Simulation summary

Task: estimate the r²SCAN+rVV10 result for LuSbTe (P4/nmm, no. 129).
Answer: integrated solar absorptance A_sol of an optically flat surface 51 %, −ε′/ε″ (633 nm) 0.00, optical reflectance for 633 nm light 41 %, T_vis (daylight, 10 nm thick film) 52 % and ΔR between polarizations at 633 nm 8 points

Q: What does DFT-PBEsol give for Ca2MgPt3 (R-3m)?
A: The resistivity ρ at 300 K is 13.1 μΩ·cm.

Q: What does r²SCAN+rVV10 give for CsTlI3 (Cm, no. 8)?
A: The net magnetization is 0.00 μB/atom.

Measurements on TiNiSn (F-43m) find a volume of 17.47 Å³/atom (diffraction).
Q: What does DFT (r2SCAN) give for half-Heusler TiNiSn (F-43m)?
A: The average volume per atom is 17.2 Å^3/atom.